Within GW (G0W0@r2SCAN), C₆H₆O₇ (space group P2₁2₁2₁) (pressure: 0.5 GPa) is found to have a calculated minimum direct band gap of 8.050 eV.
Within HISS, Y4PtGa3 (space group Imm2) is found to have a density of states N(E) averaged over approximately E_F ± 0.2 eV of 0.434 states/eV per atom.
Within DFT (r2SCAN), MgCdZn₂S₄ (space group I4̄2m) ((001) plane strained biaxially by +2.25%, remaining dimensions unchanged) is found to have a calculated band gap of 2.44 eV.
Ba₃OS₂ (space group P3̄m1) (P3m1 ordering, 17% unlike pairs) was studied in r2SCAN+D3(BJ)-ATM, where its electron effective mass equals 0.46 m_e.
Co₄Zn₃Sn (space group I4/mmm) was studied in r2SCAN+rVV10, where its cell volume per atom equals 12.1 Å³/atom.
C8H4N2Se2 (space group P21/c) was studied in HSE06+D3 (remark: doubtful), where its electron effective mass equals 3.80 m_e.
PtMoO₄ (space group P2/c) was studied in DFT (r2SCAN), where its reflectivity at 589 nm equals 31.81 %, its n at 589 nm equals 1.856, its extinction coefficient at 589 nm equals 1.652, its n at 193 nm equals 1.841 and its extinction coefficient at 193 nm equals 1.420.
Within WC, NaLiWO4 (space group I-4) is found to have a formation enthalpy of -2.21 eV/atom.
Hf₂ZrSnS₈ (space group P2) was studied in evGW0@PBEsol, where its calculated band gap equals 1.14 eV.
Within DD-PBE0, GaAlPAs (space group P3m1) ((0001) in-plane biaxial strain of +3%) is found to have a calculated minimum direct band gap of 1.235 eV.
Hf₂IrPtCu₂Al₂ (space group P4̄m2) was studied in DFT (LDA), where its density of states N(E) averaged over approximately E_F ± 0.2 eV equals 0.504 states/eV per atom.
PbHfS₃ (space group R3c) was studied in DFT (PBEsol), where its cell volume per atom equals 23.3 Å³/atom. In the lab, PbHfS3 (Pnma) shows a volume of 23.40 Å³/atom (diffraction).
Within PET-OMat-S (machine-learned potential), FeCr₂Te₄ (space group C2/m) is found to have a cell volume per atom of 22.9 Å³/atom.
ordered Ta₃Ga₀.₅Al₀.₅ (space group P6̄m2) was studied in DFT (r2SCAN), where its formation enthalpy equals -0.03 eV/atom.
Within DFT (PBEsol), LiHg₂InSe₂S₂ (space group P4̄) is found to have an electron effective mass of 0.10 m_e.
Sc2HfZr3Al6 (space group C2) was studied in DFT (r2SCAN), where its density of states N(E) averaged over approximately E_F ± 0.4 eV equals 0.699 states/eV per atom and its relative energy vs. the Imm2 ordering with 33% heteroatomic pairs equals -3.764 meV/atom.
Sn₂BiTeSe₃ (space group C2) was studied in DFT (r2SCAN), where its cell volume per atom equals 30.8 Å³/atom.
Within DFT (LDA), InBAsSb (space group P4/mmm) is found to have a density of states N(E) averaged over approximately E_F ± 0.2 eV of 0.450 states/eV per atom and an average v_F of 10.20 10⁵ m/s.
Ti₃TaTl₂C₂ (space group P3m1) was studied in DFT (PBEsol), where its formation enthalpy equals -0.61 eV/atom.
Within PBEsol+DMFT, ZnMn₂TiO₆ (space group R3) ((0001) in-plane biaxial strain of -1.5%) is found to have a calculated band gap of 2.46 eV.
ScAl5B2N8 (space group P3m1) was studied in PET-OMat-S (machine-learned potential) (remark: without LO-TO splitting), where its highest optical phonon frequency at Γ equals 1130 cm^-1.
Within DFT (PBEsol), Fe4Pd3Ni (space group I4/mmm) (+0.8% biaxial strain in the (001) plane) is found to have a density of states N(E) averaged over approximately E_F ± 0.2 eV of 0.661 states/eV per atom, an electron spin polarization in an energy window around E_F of -56.99 %, a maximum spin magnetic moment on a single atom of 2.828 Bohr magnetons, a strain energy of 1.371 meV/atom and an average in-plane normal stress (+ tensile, − compressive) of 2.304 GPa.
Within DFT (PBEsol), CdSnAsSb (space group Cc) is found to have a lowest optical phonon frequency at Γ (imaginary shown as negative) of 34.60 cm^-1.
Within DFT (r2SCAN), Ti3NbW2Ag2 (space group Pmm2) (at 3 GPa) is found to have a unit-cell edge length a of 3.232 Å, a lattice parameter b of 6.434 Å, a cell length c of 6.328 Å, a mass per unit volume of 10.35 g cm⁻³, an average nearest-neighbor distance ⟨d_NN⟩ of 2.730 Å and an average of the 14 shortest interatomic distances from the Ti site of 2.956 Å.
Within MACE-MPA-0 (machine-learned potential), CuGaTi₂O₆ (space group R3) ((101̄0) in-plane biaxial strain of -1.2%) is found to have a strain energy of 2.475 meV/atom and an average in-plane normal stress (+ tensile, − compressive) of -3.153 GPa.
Within hybrid DFT (HSE06), calcium pyroniobate (Ca₂Nb₂O₇) (space group C2/m) is found to have a cell volume per atom of 16.0 Å³/atom. Experiment gives Ca2Nb2O7 (Pna21) a volume of 12.73 Å³/atom (293 K, diffraction).
Within CHGNet 0.3.0+D3(BJ) (machine-learned potential), C₂H₆Zn (space group P2₁/c) (pressure: 2 GPa) (remark: doubtful: it relaxed to a cell whose proportions differ from the given one's by over 8%) is found to have a cell volume per atom of 7.6 Å³/atom. As measured, C2H6Zn (P21/c) at ambient pressure has a volume of 10.61 Å³/atom (150 K, diffraction).
EuAgSeF (space group P4/nmm) was studied in DFT (r2SCAN), where its electron spin polarization in an energy window around E_F equals 99.10 % and its maximum spin magnetic moment on a single atom equals 6.537 Bohr magnetons.
ordered InSe₀.₅S₀.₅ (space group Cm) was studied in rev-vdW-DF2, where its harmonic mean of the directional hole effective masses equals 0.304 m_e, its Hill shear modulus equals 17.48 GPa, its VRH-averaged elastic modulus E equals 44.13 GPa and its Poisson's ratio (Hill) equals 0.262.
Nb₃Co₈Zn (space group P3m1) was studied in HISS (remark: doubtful: it relaxed to a cell whose proportions differ from the given one's by over 8%), where its calculated band gap equals 0.00 eV.
Within DFT (LDA), KVN₂ (space group Fd3̄m) is found to have an electron effective mass of 0.19 m_e.
Within optB88-vdW, CrNiCo₄Al₂ (space group R3̄m) (remark: doubtful: it includes the strain energy of another functional's geometry) is found to have a formation enthalpy of -0.24 eV/atom.